DFT results

formula; symmetry; system; measured; method; remark; result
orthorhombic platinum monosilicide; Pnma, No. 62; Cu incorporated on the Pt sublattice (Cu(Pt)), dopant: Cu, 6.25%; -; DFT-LDA; -; density of electronic states g(E) within roughly 0.4 eV on either side of the Fermi level 0.266 states/eV per atom
tetragonal Ni2Pd5(100) slab; I4/mmm, No. 139; thickness t = 6.7 Å; -; r²SCAN; doubtful; electron work function 4.61 eV
orthorhombic Al5Co6Nb(010) slab; Cmmm, No. 65; thickness t = 12.2 Å; -; vdW-DF2; -; electron work function 4.73 eV
monoclinic ordered Ga0.6Al0.4P; C2, No. 5; Si incorporated on the P sublattice (Si(P)) (site 3 of 3), substituted fraction x = 1/15; -; r²SCAN; -; "lattice constant a 12.26 Å; lattice constant b 5.456 Å; unit cell dimension c 8.667 Å; average bond length at the dopant site (4 nearest neighbors) 2.389 Å; relative change in volume per atom 0.714 %"
monoclinic AlIn2As2Sb; C2/m, No. 12; -; -; GGA-PBEsol; -; mean atomic volume 22.6 A^3/atom
orthorhombic ordered Cd0.6Hg0.4S0.8Te0.2; Imm2, No. 44; neutral missing Hg atom (v(Hg)) (next to 4 S), simulation box of 30 atoms; -; HSE; -; "calculated widest DOS gap near the Fermi level E_F 1.233 eV; calculated energy gap between occupied and unoccupied states 0.000 eV"
monoclinic Pt3SeS5; Cm, No. 8; -; -; PET-OMat-S+D3(BJ) (machine-learned potential); doubtful: it relaxed to a cell whose proportions differ from the given one's by over 8%; mean atomic volume 17.7 A^3/atom
monoclinic ordered Mg0.2Cd0.6Hg0.2Te(010) slab; Cm, No. 8; thickness t = 4.6 Å; -; r²SCAN; -; surface energy σ 0.23 J m⁻²
Cu2Ga4P2Se3S; C2; -; -; HSE; -; bulk modulus 74 GPa
tetragonal Ni2Co(001) slab; I41/amd, No. 141; thickness t = 10.3 Å; -; BEEF-vdW; -; "density of electronic states g(E) within roughly 0.2 eV on either side of the Fermi level 1.418 states/eV per atom; largest on-site spin moment 1.985 μB"
rhombohedral Nb3TiC3(11-20) slab; R3m, No. 160; thickness t = 7.7 Å; -; rev-vdW-DF2; doubtful: it includes the strain energy of another functional's geometry; surface energy σ 3.40 J m⁻²
β-indium(II) selenide; P63/mmc, No. 194; -; band gap 1.34 eV (as the energy of the lowest free exciton, at 17 K, by optical absorption, on a single crystal); HSE06+D3(BJ); -; "calculated widest DOS gap near the Fermi level E_F 1.215 eV; calculated energy gap between occupied and unoccupied states 1.215 eV"